rock salt gallium phosphide (space group Fm-3m) was studied in GFN1-xTB (tight binding), where its cell volume per atom equals 19 Å³/atom. As measured, GaP (F-43m) has a volume of 20.24 Å³/atom (diffraction).
NiAs-type CuSn (+0.5% uniaxial strain along [0001]) was studied in PET-MAD-S 1.6 (machine-learned potential), where its cell volume per atom equals 19 Å³/atom. As measured, unstrained CuSn (P63/mmc) has a volume of 19.33 Å³/atom (diffraction).
Within r2SCAN meta-GGA, RhHf2 (space group I4/mcm) is found to have a cell volume per atom of 19 Å³/atom.
Within MACE-MPA-0+D3(BJ) (machine-learned potential), B1 silver chloride (+0.75% uniaxial strain along [110]) is found to have a cell volume per atom of 21 Å³/atom. In the lab, unstrained AgCl (Fm-3m) shows a volume of 21.33 Å³/atom (diffraction).